DFT results

As measured, the (110) surface of GaSb (F-43m) has an ionisation energy of 4.76 eV (single crystal, (110) face, photoelectric threshold). We ran DFT-PBE on cubic GaSb(110) surface (thickness t = 13.2 Å) and found that its ionization energy is 4.48 eV.
We ran DFT-PBEsol on Al2AsN(010) surface (Cm, #8) (thickness t = 7.1 Å) and found that its ionization energy is 4.47 eV.
We ran WC on ordered Mg0.5Zn0.5Se(11-20) surface (R3m, #160) (thickness t = 12.2 Å) and found that its ionization energy is 5.95 eV.
Experiment gives the (10-10) surface of ZnO (P63mc) an ionisation energy of 7.82 eV ((10-10) face). When the (10-10) surface of zincite (ZnO) (thickness t = 11.4 Å) is calculated with optB88-vdW, the ionization energy is 5.85 eV.
When the (010) surface of Mg2SnS3 (Immm) (8.2 Å film) is calculated with DFT-HSE06, the ionization energy is 4.70 eV.
We ran PBE+D3 on a 2D sheet of ordered Mg0.5Zn0.5Br2 (P2/m, #10) (layer count 2) and found that its ionization energy is 7.10 eV.
When a sheet of BN (P-6m2) (2 layers) is calculated with DFT-PBEsol (remark: doubtful), the ionization energy is 5.94 eV.
We ran DFT-PBEsol on vacancy-ordered double perovskite Cs2SnBr6(111) surface (Fm-3m, #225) (thickness t = 12.5 Å) and found that its ionization energy is 6.26 eV.
We ran PBEsol0 on ordered Si0.5Ge0.5(11-20) surface (P3m1, #156) (4.0-Å-thick slab passivated with hydrogen) and found that its ionization energy is 5.82 eV.
We ran DFT (LDA) on a 2D sheet of ordered Sn0.75Ge0.25Se2 (P-3m1, #164) (1-layer-thick film) and found that its ionization energy is 5.99 eV.
We ran DFT-PBEsol on RbAgHfTe3(010) surface (P21/m, #11) (thickness t = 8.3 Å) and found that its ionization energy is 4.65 eV.
When ordered Ga0.5Al0.5N(11-20) surface (P3m1, #156) (thickness t = 6.3 Å) is calculated with PBE+D3, the ionization energy is 5.83 eV.
When a (11-20) thin film of YAlO3 (t ≈ 11 Å, outermost O atoms replaced with Se) is calculated with DFT-PBE, the ionization energy is 6.96 eV.
We ran DFT (LDA) on zinc-blende InN(110) surface (thickness t = 10.6 Å) and found that its ionization energy is 5.48 eV.
When a (10-10) thin film of InAs (~8 Å thick) is calculated with PW91, the ionization energy is 4.96 eV.
When Ga3As2Sb(010) surface (Imm2, #44) (thickness t = 6.3 Å) is calculated with AM05, the ionization energy is 4.51 eV.
When a 2D sheet of WO2Cl2 (Pmc21, #26) (layer count 2) is calculated with HSE06@PBE, the ionization energy is 8.97 eV.
When a sheet of GeSb2Se2Te2 (R3m) (1 layer) is calculated with rev-vdW-DF2 (remark: doubtful), the ionization energy is 5.91 eV.
We ran DFT-r2SCAN on a 2D sheet of HfO2 (P-3m1, #164) (layer count 3) and found that its ionization energy is 8.22 eV.
We ran DFT-PBEsol on the (11-20) surface of InGa3AlP5 (R3m) (7.8 Å film) and found that its ionization energy is 5.41 eV.
We ran HSE06@PBE on BaTa2O6(100) surface (Pbam, #55) (thickness t = 9.1 Å) and found that its ionization energy is 7.04 eV.
We ran optB88-vdW on a (110) thin film of CdTe (t ≈ 14 Å, outermost Te atoms replaced with S) and found that its ionization energy is 5.31 eV.
When the (110) surface of rock-salt LiCl (Fm-3m) (3.6 Å film) is calculated with HSE06@PBE, the ionization energy is 8.02 eV.
When a 2D sheet of ordered SnS1.5Se0.5 (Cm, #8) (layer count 3) is calculated with r2SCAN+D3(BJ) (remark: doubtful), the ionization energy is 6.33 eV.